Computed values

- Ta₂NbAsP₂ in Amm2: PET-MAD-S 1.6 (machine-learned potential) volume 16.4 A^3/atom
- Al₂In₂SnO₈ in C2/m: PBEsol+D3 volume 12.7 A^3/atom
- Zn₂TiGeO₆ in R3: SevenNet-l3i5 (machine-learned potential) volume 10.3 A^3/atom
- BeSe in P4/nmm, -1% uniaxial strain along [100]: HSE06+D3 volume 18.5 A^3/atom
- NaAlSe₂ in P3̄m1: DFT (PBEsol) volume 20.8 A^3/atom; vs measured: NaAlSe2 (C2/c): volume 24.88 Å³/atom (diffraction)
- Ga₂Al₂PAs₃ in Fmm2, -1.5% isotropic strain within the (001) plane: GFN1-xTB (tight binding) volume 22.2 A^3/atom
- Al₃NAs₂ in I4̄m2, -0.75% strain applied along the [110] axis: DFT (PBEsol) volume 17.7 A^3/atom
- B₄P₂NSb in P4̄m2: TPSS volume 11.6 A^3/atom
- K₂SCl₆ in C2/m: DFT (PBEsol) volume 25.0 A^3/atom
- BaCa₂P₂ in P3̄m1: MS-PBEl volume 31.7 A^3/atom
- KRbH₂I₄ in I422: BEEF-vdW volume 39.3 A^3/atom
- Sc₂S₃ in C2/m: HSE06 hybrid DFT volume 21.2 A^3/atom